crystal; space group; system; theory; remark; result; experiment
La₃YSc₄S₁₂; Pm, no. 6; -; PBEsol; -; "transverse speed of sound in a polycrystal 2.987 km/s; elastic Debye temperature 356.6 K"; -
PdCuIn₄; I422, no. 97; -; PBEsol; -; "shear modulus (Hill average) 22.34 GPa; Young's modulus (Hill average) 61.80 GPa; elastic constant C11 125.0 GPa; elastic constant C12 70.73 GPa; elastic constant C13 73.88 GPa; elastic constant C33 106.8 GPa"; -
In2Se; Cmcm; -; PET-OMat-S (machine-learned potential); without LO-TO splitting; highest zone-center phonon frequency 110 cm⁻¹; -
Ba₉Te₂Se; C2/m, no. 12; -; PBEsol; -; density of states within about 0.4 eV of the Fermi level 1.317 states/eV per atom; -
CrMo₃Ru₂; R3̄m, no. 166; (112̄0) biaxial strain, ε∥ = +2.4%, ε⊥ = 0; vdW-DF2; -; "energy relative to the unstrained cell 25.51 meV/atom; mean in-plane stress, positive in tension 9.954 GPa"; -
TlInS; Cmcm, no. 63; -0.8% isotropic strain within the (001) plane; r2SCAN; -; lowest optical phonon at the zone centre (negative if imaginary) 28.69 cm⁻¹; -
Ba₃SrO₃; R3m, no. 160; -; PBEsol; -; "shear modulus (Hill average) 10.89 GPa; Young's modulus (Hill average) 29.74 GPa; highest zone-centre vibration of the computed cell 343.6 cm⁻¹; energy of mixing from Ba4O3 and Sr4O3 in the P-43m structure 5.214 meV/atom; Poisson's ratio (Hill average) 0.365; longitudinal speed of sound in a polycrystal 3.407 km/s"; -
CaCu₄P₂; R3̄m, no. 166; -0.5% isotropic strain within the (0001) plane; r2SCAN; without LO-TO splitting; highest zone-center phonon frequency 287 cm⁻¹; -
Ti₂W₇; P3̄m1, no. 164; -; LAK; -; theoretical band gap 0.00 eV; -
La₂ScZrP₄; P2/m, no. 10; -; r2SCAN; -; density of states within about 0.2 eV of the Fermi level 0.238 states/eV per atom; -
cadmium diarsenide; I4₁22, no. 98; under 4.5 GPa; HSE06@PBE; -; theoretical smallest direct gap 1.425 eV; -
Zr₃SiSe; Cmcm, no. 63; +0.8% isotropic strain within the (001) plane; r2SCAN; -; "longest distance from Zr to its first shell of neighbours 2.813 Å; strain normal to the (001) plane -0.688 %"; -
K2CoF2Br2; C2/m; +2% biaxial strain in the (001) plane, other dimensions held; r2SCAN; without LO-TO splitting; highest zone-center phonon frequency 466 cm⁻¹; -
YAlO3; Pnma; +1.2% uniaxial strain along [100]; r²SCAN+D3(BJ); -; "lowest optical phonon at the zone centre (negative if imaginary) 133.4 cm⁻¹; mean electronic relative permittivity 3.837; long-wavelength refractive index (mean over directions) 1.959"; "unstrained YAlO3 (orthorhombic distorted perovskite (Pbnm), Pnma): electronic permittivity = 3.677 (single crystal, along a, 300 K, spectroscopic ellipsometry); unstrained YAlO3 (orthorhombic, Pnma): refractive index = 1.938 (single crystal, at 589 nm, birefringent)"
ordered Al₁.₅Ga₀.₅SiO₅; Pnn2, no. 34; -; r2SCAN; -; static dielectric constant 7.7; -
ScCu₂In; Fm3̄m, no. 225; same cell size and shape as GdCu₂In; r2SCAN; -; lowest optical phonon at the zone centre (negative if imaginary) 78.19 cm⁻¹; -
K₂BaMo₂O₈; R3̄m, no. 166; -; r2SCAN; without LO-TO splitting; highest zone-center phonon frequency 920 cm⁻¹; -
Mg₂Cd₄SeTe₅; P3m1, no. 156; -; LDA; -; formation energy -0.55 eV per atom; -
barium aluminum niobate; Pmmm, no. 47; same cell size and shape as Pb₂AlNbO₆; HSE06; -; theoretical band gap 1.72 eV; -
Ag₃Al₂GaS₆; P31m, no. 157; -; r²SCAN+D3(BJ); doubtful; hole mass (harmonic mean over directions) 0.669 m_e; -
Sn3Pb5O12; P1; +1% biaxial strain in the (001) plane, other dimensions held; PBEsol; -; theoretical smallest direct gap 0.945 eV; -
gadolinium pyrosilicate; C2/m, no. 12; under 20 GPa; DD-r²SCANH; -; theoretical band gap 6.97 eV; -
Ti₂CoAl; F4̄3m, no. 216; -; r2SCAN; doubtful; volume 14.4 Å³ per atom; -
IrNiSn₄; R3̄m, no. 166; -; HSE06; -; density of states within about 0.2 eV of the Fermi level 0.297 states/eV per atom; -